Simulation summary

According to r2SCAN+rVV10, CdIn2SnP4 (space group I-42m) (temperature: 300) has a lattice thermal conductivity in its best direction at 300 K by the Boltzmann equation in r2SCAN of 26.59 W/(m K), a mean lattice thermal conductivity with one isotope of each element at 300 K by the Boltzmann equation in r2SCAN of 27.52 W/(m K), a share of the heat-carrying phonons' scattering that is by four-phonon collisions in r2SCAN with dispersion forces at 300 K of 19 %, a free path beyond which half of the heat is carried at 300 K by the Boltzmann equation in r2SCAN of 464.1 nm, a lattice thermal conductivity along a at 300 K by the Boltzmann equation in r2SCAN of 26.59 W/(m K) and a lattice thermal conductivity along b at 300 K by the Boltzmann equation in r2SCAN of 26.59 W/(m K).

According to DFT-r2SCAN, Mg2CdAs2 (space group Ibca) has a lattice thermal conductivity in its best direction at 300 K by the Boltzmann equation in r2SCAN of 1.86 W/(m K).

Experimentally, CaCd2Sb2 (P-3m1) has a thermal conductivity of 1.06 W/(m K) (295 K, less the electrons' part, measured total less a negligible Wiedemann-Franz part). At the r2SCAN+rVV10 level, CaCd2Sb2 (space group P-3m1) (temperature: 300) shows a lattice thermal conductivity in its best direction at 300 K by the Boltzmann equation in r2SCAN of 2.37 W/(m K), a mean lattice thermal conductivity with one isotope of each element at 300 K by the Boltzmann equation in r2SCAN of 2.18 W/(m K), a share of the heat-carrying phonons' scattering that is by four-phonon collisions at 300 K by the Boltzmann equation in r2SCAN of 16.0 %, a free path beyond which half of the heat is carried at 300 K by the Boltzmann equation in r2SCAN of 38.1 nm, a lattice thermal conductivity along a at 300 K by the Boltzmann equation in r2SCAN of 2.37 W/(m K) and a lattice thermal conductivity along b at 300 K by the Boltzmann equation in r2SCAN of 2.37 W/(m K).

According to r2SCAN+rVV10, Ge3SiTe6 (space group P1) has a lattice thermal conductivity in its best direction at 300 K by the Boltzmann equation in r2SCAN of 0.85 W/(m K).

According to DFT-r2SCAN, calcium ferrite-type CaAl2O4 (space group Pnma) has a lattice thermal conductivity in its best direction at 300 K by the Boltzmann equation in r2SCAN of 22.20 W/(m K) and a ratio of the lattice thermal conductivity to the linear expansion at 300 K in r2SCAN of 1.74 MW/m.

At the r2SCAN+rVV10 level, MgSb2Te2Se2 (space group R-3m) (temperature: 300) shows a lattice thermal conductivity in its best direction at 300 K by the Boltzmann equation in r2SCAN of 1.90 W/(m K), a mean lattice thermal conductivity with one isotope of each element at 300 K by the Boltzmann equation in r2SCAN of 1.48 W/(m K), a share of the heat-carrying phonons' scattering that is by four-phonon collisions at 300 K by the Boltzmann equation in r2SCAN of 9.9 %, a free path beyond which half of the heat is carried at 300 K by the Boltzmann equation in r2SCAN of 18.6 nm, a lattice thermal conductivity along a at 300 K by the Boltzmann equation in r2SCAN of 1.90 W/(m K) and a lattice thermal conductivity along b at 300 K by the Boltzmann equation in r2SCAN of 1.90 W/(m K).

At the DFT-r2SCAN level, Li3Zr4Ni4In3Pb (space group R3m) (temperature: 300) shows a lattice thermal conductivity in its best direction at 300 K by the Boltzmann equation in r2SCAN of 6.03 W/(m K), a mean lattice thermal conductivity with one isotope of each element at 300 K by the Boltzmann equation in r2SCAN of 6.13 W/(m K), a share of the heat-carrying phonons' scattering that is by four-phonon collisions at 300 K by the Boltzmann equation in r2SCAN of 4.7 %, a free path beyond which half of the heat is carried at 300 K by the Boltzmann equation in r2SCAN of 45.3 nm, a lattice thermal conductivity along a at 300 K by the Boltzmann equation in r2SCAN of 5.86 W/(m K) and a lattice thermal conductivity along b at 300 K by the Boltzmann equation in r2SCAN of 5.86 W/(m K).

According to DFT-r2SCAN, spinel Zr3N4 (temperature: 300) has a lattice thermal conductivity in its best direction at 300 K by the Boltzmann equation in r2SCAN of 9.09 W/(m K), a mean lattice thermal conductivity with one isotope of each element at 300 K by the Boltzmann equation in r2SCAN of 9.18 W/(m K), a share of the heat-carrying phonons' scattering that is by four-phonon collisions in r2SCAN at 300 K of 7 %, a free path beyond which half of the heat is carried at 300 K by the Boltzmann equation in r2SCAN of 68.4 nm, a lattice thermal conductivity along a at 300 K by the Boltzmann equation in r2SCAN of 9.09 W/(m K) and a lattice thermal conductivity along b at 300 K by the Boltzmann equation in r2SCAN of 9.09 W/(m K).

According to DFT-r2SCAN, HgHf2Zr3Ta2O16 (space group P1) (temperature: 300) has a lattice thermal conductivity in its best direction at 300 K by the Boltzmann equation in r2SCAN of 4.77 W/(m K), a mean lattice thermal conductivity with one isotope of each element at 300 K by the Boltzmann equation in r2SCAN of 4.27 W/(m K), a share of the heat-carrying phonons' scattering that is by four-phonon collisions at 300 K by the Boltzmann equation in r2SCAN of 3.6 %, a free path beyond which half of the heat is carried at 300 K by the Boltzmann equation in r2SCAN of 43.7 nm, a lattice thermal conductivity along a at 300 K by the Boltzmann equation in r2SCAN of 3.73 W/(m K) and a lattice thermal conductivity along b at 300 K by the Boltzmann equation in r2SCAN of 4.35 W/(m K).

At the DFT-r2SCAN level, Be3SiP2Se2 (space group P-4m2) (temperature: 300, grain: 20) shows a lattice thermal conductivity in its best direction at 300 K by the Boltzmann equation in r2SCAN of 77.81 W/(m K), a mean lattice thermal conductivity with one isotope of each element at 300 K by the Boltzmann equation in r2SCAN of 84.09 W/(m K), a share of the heat-carrying phonons' scattering that is by four-phonon collisions at 300 K by the Boltzmann equation in r2SCAN of 4.9 %, a free path beyond which half of the heat is carried at 300 K by the Boltzmann equation in r2SCAN of 154.7 nm, a lattice thermal conductivity along a at 300 K by the Boltzmann equation in r2SCAN of 77.81 W/(m K) and a lattice thermal conductivity along b at 300 K by the Boltzmann equation in r2SCAN of 77.81 W/(m K).

At the DFT-r2SCAN level, half-Heusler ZrPdPb (temperature: 300) shows a lattice thermal conductivity in its best direction at 300 K by the Boltzmann equation in r2SCAN of 10.04 W/(m K), a mean lattice thermal conductivity with one isotope of each element at 300 K by the Boltzmann equation in r2SCAN of 10.23 W/(m K), a share of the heat-carrying phonons' scattering that is by four-phonon collisions at 300 K by the Boltzmann equation in r2SCAN of 4.0 %, a free path beyond which half of the heat is carried at 300 K by the Boltzmann equation in r2SCAN of 104.4 nm, a lattice thermal conductivity along a at 300 K by the Boltzmann equation in r2SCAN of 10.04 W/(m K) and a lattice thermal conductivity along b at 300 K by the Boltzmann equation in r2SCAN of 10.04 W/(m K).

At the r2SCAN+rVV10 level, K3InSb2 (space group Ibam) (temperature: 300) shows a lattice thermal conductivity in its best direction at 300 K by the Boltzmann equation in r2SCAN of 0.73 W/(m K), a mean lattice thermal conductivity with one isotope of each element at 300 K by the Boltzmann equation in r2SCAN of 0.65 W/(m K), a share of the heat-carrying phonons' scattering that is by four-phonon collisions at 300 K by the Boltzmann equation in r2SCAN of 13.0 %, a free path beyond which half of the heat is carried at 300 K by the Boltzmann equation in r2SCAN of 10.0 nm, a lattice thermal conductivity along a at 300 K by the Boltzmann equation in r2SCAN of 0.51 W/(m K) and a lattice thermal conductivity along b at 300 K by the Boltzmann equation in r2SCAN of 0.70 W/(m K).

According to DFT-r2SCAN, YFe3RhAs12 (space group R-3) (temperature: 300) has a lattice thermal conductivity in its best direction at 300 K by the Boltzmann equation in r2SCAN of 1.80 W/(m K), a mean lattice thermal conductivity with one isotope of each element at 300 K by the Boltzmann equation in r2SCAN of 1.76 W/(m K), a share of the heat-carrying phonons' scattering that is by four-phonon collisions at 300 K by the Boltzmann equation in r2SCAN of 16.4 %, a free path beyond which half of the heat is carried at 300 K by the Boltzmann equation in r2SCAN of 3.4 nm, a lattice thermal conductivity along a at 300 K by the Boltzmann equation in r2SCAN of 1.72 W/(m K) and a lattice thermal conductivity along b at 300 K by the Boltzmann equation in r2SCAN of 1.72 W/(m K).

According to DFT-r2SCAN, MgBe2S3 (space group Cc) has a lattice thermal conductivity in its best direction at 300 K by the Boltzmann equation in r2SCAN of 22.57 W/(m K).

At the DFT-r2SCAN level, BeAl2S4 (space group I-4) (temperature: 300) shows a lattice thermal conductivity in its best direction at 300 K by the Boltzmann equation in r2SCAN of 27.22 W/(m K), a mean lattice thermal conductivity with one isotope of each element at 300 K by the Boltzmann equation in r2SCAN of 24.50 W/(m K), a share of the heat-carrying phonons' scattering that is by four-phonon collisions at 300 K by the Boltzmann equation in r2SCAN of 4.5 %, a free path beyond which half of the heat is carried at 300 K by the Boltzmann equation in r2SCAN of 108.8 nm, a lattice thermal conductivity along a at 300 K by the Boltzmann equation in r2SCAN of 22.59 W/(m K) and a lattice thermal conductivity along b at 300 K by the Boltzmann equation in r2SCAN of 22.59 W/(m K).

At the r2SCAN+rVV10 level, Mg3As2 (space group I41/acd) (temperature: 300) shows a lattice thermal conductivity in its best direction at 300 K by the Boltzmann equation in r2SCAN of 3.41 W/(m K), a mean lattice thermal conductivity with one isotope of each element at 300 K by the Boltzmann equation in r2SCAN of 3.22 W/(m K), a share of the heat-carrying phonons' scattering that is by four-phonon collisions at 300 K by the Boltzmann equation in r2SCAN of 4.4 %, a free path beyond which half of the heat is carried at 300 K by the Boltzmann equation in r2SCAN of 121.4 nm, a lattice thermal conductivity along a at 300 K by the Boltzmann equation in r2SCAN of 3.41 W/(m K) and a lattice thermal conductivity along b at 300 K by the Boltzmann equation in r2SCAN of 3.41 W/(m K).

According to DFT-r2SCAN, CuGa3P2S2 (space group Pm) (temperature: 300, grain: 20) has a lattice thermal conductivity in its best direction at 300 K by the Boltzmann equation in r2SCAN of 13.88 W/(m K), a mean lattice thermal conductivity with one isotope of each element at 300 K by the Boltzmann equation in r2SCAN of 12.80 W/(m K), a share of the heat-carrying phonons' scattering that is by four-phonon collisions at 300 K by the Boltzmann equation in r2SCAN of 10.9 %, a free path beyond which half of the heat is carried at 300 K by the Boltzmann equation in r2SCAN of 245.8 nm, a lattice thermal conductivity along a at 300 K by the Boltzmann equation in r2SCAN of 11.85 W/(m K) and a lattice thermal conductivity along b at 300 K by the Boltzmann equation in r2SCAN of 13.88 W/(m K).

At the DFT-r2SCAN level, TlPb6BiNiSi6O21 (space group R3c) (temperature: 300) (remark: without scattering by spins) shows a lattice thermal conductivity in its best direction at 300 K by the Boltzmann equation in r2SCAN of 0.91 W/(m K), a mean lattice thermal conductivity with one isotope of each element at 300 K by the Boltzmann equation in r2SCAN of 0.71 W/(m K), a lattice thermal conductivity along a at 300 K by the Boltzmann equation in r2SCAN of 0.61 W/(m K), a lattice thermal conductivity along b at 300 K by the Boltzmann equation in r2SCAN of 0.61 W/(m K) and a lattice thermal conductivity along c at 300 K by the Boltzmann equation in r2SCAN of 0.91 W/(m K).

At the DFT-r2SCAN level, ZnSn3O7 (space group Pmn21) (temperature: 300) shows a lattice thermal conductivity in its best direction at 300 K by the Boltzmann equation in r2SCAN of 30.13 W/(m K), a mean lattice thermal conductivity with one isotope of each element at 300 K by the Boltzmann equation in r2SCAN of 18.94 W/(m K), a share of the heat-carrying phonons' scattering that is by four-phonon collisions at 300 K by the Boltzmann equation in r2SCAN of 4.0 %, a free path beyond which half of the heat is carried at 300 K by the Boltzmann equation in r2SCAN of 82.6 nm, a lattice thermal conductivity along a at 300 K by the Boltzmann equation in r2SCAN of 30.13 W/(m K) and a lattice thermal conductivity along b at 300 K by the Boltzmann equation in r2SCAN of 9.60 W/(m K).

According to DFT-r2SCAN, YAP (YAlO3) has a lattice thermal conductivity in its best direction at 300 K by the Boltzmann equation in r2SCAN of 12.29 W/(m K) and a ratio of the lattice thermal conductivity to the linear expansion at 300 K in r2SCAN of 1.63 MW/m.

At the DFT-r2SCAN level, In3Al5O12 (space group Ia-3d) (temperature: 300) shows a lattice thermal conductivity in its best direction at 300 K by the Boltzmann equation in r2SCAN of 3.38 W/(m K), a mean lattice thermal conductivity with one isotope of each element at 300 K by the Boltzmann equation in r2SCAN of 3.57 W/(m K), a share of the heat-carrying phonons' scattering that is by four-phonon collisions at 300 K by the Boltzmann equation in r2SCAN of 5.8 %, a free path beyond which half of the heat is carried at 300 K by the Boltzmann equation in r2SCAN of 31.9 nm, a lattice thermal conductivity along a at 300 K by the Boltzmann equation in r2SCAN of 3.38 W/(m K) and a lattice thermal conductivity along b at 300 K by the Boltzmann equation in r2SCAN of 3.38 W/(m K).

At the DFT-r2SCAN level, La2Hf2O7 pyrochlore (temperature: 300) shows a lattice thermal conductivity in its best direction at 300 K by the Boltzmann equation in r2SCAN of 3.15 W/(m K), a mean lattice thermal conductivity with one isotope of each element at 300 K by the Boltzmann equation in r2SCAN of 3.15 W/(m K), a share of the heat-carrying phonons' scattering that is by four-phonon collisions at 300 K by the Boltzmann equation in r2SCAN of 13.5 %, a free path beyond which half of the heat is carried at 300 K by the Boltzmann equation in r2SCAN of 28.0 nm, a lattice thermal conductivity along a at 300 K by the Boltzmann equation in r2SCAN of 3.15 W/(m K) and a lattice thermal conductivity along b at 300 K by the Boltzmann equation in r2SCAN of 3.15 W/(m K).

According to DFT-r2SCAN, PbGeO3 (space group Cmc21) (temperature: 300) has a lattice thermal conductivity in its best direction at 300 K by the Boltzmann equation in r2SCAN of 1.65 W/(m K), a mean lattice thermal conductivity with one isotope of each element at 300 K by the Boltzmann equation in r2SCAN of 1.40 W/(m K), a share of the heat-carrying phonons' scattering that is by four-phonon collisions at 300 K by the Boltzmann equation in r2SCAN of 15.8 %, a free path beyond which half of the heat is carried at 300 K by the Boltzmann equation in r2SCAN of 11.3 nm, a lattice thermal conductivity along a at 300 K by the Boltzmann equation in r2SCAN of 1.23 W/(m K) and a lattice thermal conductivity along b at 300 K by the Boltzmann equation in r2SCAN of 1.31 W/(m K).

According to DFT-r2SCAN, ZnCrO4 (space group Cmcm) (temperature: 300) has a lattice thermal conductivity in its best direction at 300 K by the Boltzmann equation in r2SCAN of 6.23 W/(m K), a mean lattice thermal conductivity with one isotope of each element at 300 K by the Boltzmann equation in r2SCAN of 4.71 W/(m K), a share of the heat-carrying phonons' scattering that is by four-phonon collisions at 300 K by the Boltzmann equation in r2SCAN of 7.9 %, a free path beyond which half of the heat is carried at 300 K by the Boltzmann equation in r2SCAN of 18.8 nm, a lattice thermal conductivity along a at 300 K by the Boltzmann equation in r2SCAN of 6.23 W/(m K) and a lattice thermal conductivity along b at 300 K by the Boltzmann equation in r2SCAN of 4.03 W/(m K).